Computed values

Calculations on Pb4Bi2Se7 [R-3m] with r2SCAN+rVV10 yield a volume per atom of 29 Å^3/atom.

Calculations on Sc3O4Br [Cmcm] with r²SCAN yield a volume per atom of 14 Å^3/atom.

With r²SCAN, we obtain for AuGe15Te8Se8 [P1] a volume per atom of 26 Å^3/atom.

Calculations on CaMnSnO4 [Pmc21] with r2SCAN+U yield a volume per atom of 12 Å^3/atom.

With r²SCAN, we obtain for SrCu3Si2 (strontium copper silicide) [Cmcm] a volume per atom of 16 Å^3/atom.

With r²SCAN, we obtain for intermetallic SrRu [Pm-3m] (no spin) a volume per atom of 23 Å^3/atom.

With r2SCAN+rVV10, we obtain for In2Se5 (indium selenide) [C2/m] a volume per atom of 28 Å^3/atom.

Calculations on Zn7PdIn16O32 (zinc palladium indium oxide) [P-43m] with r2SCANh yield a volume per atom of 13 Å^3/atom.

With r²SCAN, we obtain for Hg16Cd15PdO16Se16 [P1] a volume per atom of 21 Å^3/atom.

Calculations on Cd6SiTe8 [F-43m] with r2SCAN+rVV10 yield a volume per atom of 34 Å^3/atom.

With r²SCAN, we obtain for intermetallic FePd4 [P4/mmm] a volume per atom of 14 Å^3/atom.

Calculations on rhombohedral Sb2Te3 [R-3m] with vdW-DF-cx yield a volume per atom of 32 Å^3/atom. Experiment gives Sb2Te3 (R-3m) a volume of 31.24 Å³/atom (diffraction).

Calculations on intermetallic LaHg2 [P6/mmm] with r2SCAN+D4 yield a volume per atom of 26 Å^3/atom. As measured, it has a volume of 25.83 Å³/atom (diffraction).

With HSE, we obtain for Ni15RhSi8O32 [P-1] a volume per atom of 9 Å^3/atom.

With r2SCAN+rVV10, we obtain for Mg3Hg12FeS16 (magnesium mercury iron sulfide) [I-43m] a volume per atom of 25 Å^3/atom.

Calculations on Mg4HgSe5 (magnesium mercury selenide) [I-4m2] with r2SCAN+rVV10 yield a volume per atom of 27 Å^3/atom.